Computed values

Calculations on BaHf2O6Sr (P4/mmm, #123) with PET-OMAD-S (machine-learned potential) yield a Voigt–Reuss–Hill shear modulus of 99.20 GPa, an E_VRH of 247.7 GPa, a single-crystal elastic constant C11 of 338.0 GPa, a single-crystal elastic constant C12 of 78.07 GPa, a single-crystal elastic constant C13 of 76.76 GPa and a single-crystal elastic constant C33 of 339.6 GPa. With MACE-MPA-0 (machine-learned potential), we obtain for Ga4P2AsSb (Cm) a Voigt–Reuss–Hill shear modulus of 32.43 GPa and an E_VRH of 83.04 GPa. When BaO3Zr (Pm-3m) is measured, the shear modulus is 103 GPa and the Young's modulus is 243 GPa. With GGA-PBE, we obtain for cubic BaO3Zr (Pm-3m, #221) a Voigt–Reuss–Hill shear modulus of 92.64 GPa, an E_VRH of 230.3 GPa, a single-crystal elastic constant C11 of 290.6 GPa, a single-crystal elastic constant C12 of 78.85 GPa and a single-crystal elastic constant C44 of 84.74 GPa. With PET-OMAD-S (machine-learned potential), we obtain for Al2GaN4Y (C2/m, #12) a Voigt–Reuss–Hill shear modulus of 122.0 GPa, an E_VRH of 303.6 GPa, a Poisson's ratio from the Hill-averaged bulk and shear moduli of 0.243, a polycrystalline longitudinal sound velocity of 8.082 km/s, a transverse sound velocity vt of the polycrystalline aggregate of 4.706 km/s and a θD from elastic constants of 718.6 K. Calculations on Al2Pt3Zn3 (R3m, #160) with PET-OMAD-S (machine-learned potential) yield a Voigt–Reuss–Hill shear modulus of 19.42 GPa, an E_VRH of 55.12 GPa, a single-crystal elastic constant C11 of 182.2 GPa, a single-crystal elastic constant C12 of 147.9 GPa, a single-crystal elastic constant C13 of 81.47 GPa and a single-crystal elastic constant C33 of 112.6 GPa. With GFN1-xTB (tight binding), we obtain for spinel Ga2MgO4 (Fd-3m, #227) a Voigt–Reuss–Hill shear modulus of 38.31 GPa, an E_VRH of 102.4 GPa, a relative total energy (Imma phase taken as zero) of 118.8 meV atom⁻¹, a Poisson's ratio from the Hill-averaged bulk and shear moduli of 0.337, a polycrystalline longitudinal sound velocity of 5.638 km/s and a transverse sound velocity vt of the polycrystalline aggregate of 2.796 km/s. Calculations on Cd5HgTe6 (P3m1, #156) with PET-OMat-S (machine-learned potential) yield a Voigt–Reuss–Hill shear modulus of 12.74 GPa, an E_VRH of 33.95 GPa, a single-crystal elastic constant C11 of 54.91 GPa, a single-crystal elastic constant C12 of 25.29 GPa, a single-crystal elastic constant C13 of 21.57 GPa and a single-crystal elastic constant C33 of 57.89 GPa. With SevenNet-l3i5 (machine-learned potential), we obtain for Br2KTl (P-3m1, #164) a Voigt–Reuss–Hill shear modulus of 6.35 GPa, an E_VRH of 16.75 GPa, a single-crystal elastic constant C11 of 21.31 GPa, a single-crystal elastic constant C12 of 11.69 GPa, a single-crystal elastic constant C13 of 11.74 GPa and a single-crystal elastic constant C33 of 26.18 GPa. Calculations on C6Si5Sn (Pm, #6) with MACE-MPA-0 (machine-learned potential) yield a Voigt–Reuss–Hill shear modulus of 131.9 GPa and an E_VRH of 321.8 GPa. With LDA, we obtain for FeAs2 (Pnnm) (on the lattice of RuAs2) a Voigt–Reuss–Hill shear modulus of 93.03 GPa, an E_VRH of 206.8 GPa, a Poisson's ratio from the Hill-averaged bulk and shear moduli of 0.112, a polycrystalline longitudinal sound velocity of 5.527 km/s and a transverse sound velocity vt of the polycrystalline aggregate of 3.655 km/s. Calculations on Hg8SSe4Te3 (P3m1, #156) with Stillinger-Weber (force field) yield a Voigt–Reuss–Hill shear modulus of 16.50 GPa, an E_VRH of 44.45 GPa, a single-crystal elastic constant C11 of 70.05 GPa, a single-crystal elastic constant C12 of 38.18 GPa, a single-crystal elastic constant C13 of 35.38 GPa and a single-crystal elastic constant C33 of 77.18 GPa. Calculations on Al8As5P3 (Pm, #6) with GFN1-xTB (tight binding) yield a Voigt–Reuss–Hill shear modulus of 31.48 GPa, an E_VRH of 81.91 GPa, a Poisson's ratio from the Hill-averaged bulk and shear moduli of 0.301, a Vickers hardness HV from an empirical formula of 4.754 GPa, a polycrystalline longitudinal sound velocity of 5.789 km/s and a transverse sound velocity vt of the polycrystalline aggregate of 3.090 km/s. Calculations on HfN6VZr4 (Pm, #6) with MACE-MPA-0 (machine-learned potential) yield a Voigt–Reuss–Hill shear modulus of 120.4 GPa and an E_VRH of 308.3 GPa. With SevenNet-0 (machine-learned potential), we obtain for CdMnSe2 (I4_1/amd, #141) a Voigt–Reuss–Hill shear modulus of 29.17 GPa, an E_VRH of 77.57 GPa, a Poisson's ratio from the Hill-averaged bulk and shear moduli of 0.330, a polycrystalline longitudinal sound velocity of 4.318 km/s, a transverse sound velocity vt of the polycrystalline aggregate of 2.177 km/s and a θD from elastic constants of 259.6 K. With PBE+D3(BJ), we obtain for BiSbTe2 (P3m1) (remark: doubtful) a Voigt–Reuss–Hill shear modulus of 26.60 GPa, an E_VRH of 66.00 GPa, a single-crystal elastic constant C11 of 81.73 GPa, a single-crystal elastic constant C12 of 19.92 GPa, a single-crystal elastic constant C13 of 30.81 GPa and a single-crystal elastic constant C33 of 57.32 GPa. With PET-MAD-S 1.6 (machine-learned potential), we obtain for ZrTa3Si2 (Pmc21) a Voigt–Reuss–Hill shear modulus of 105.4 GPa and an E_VRH of 259.9 GPa.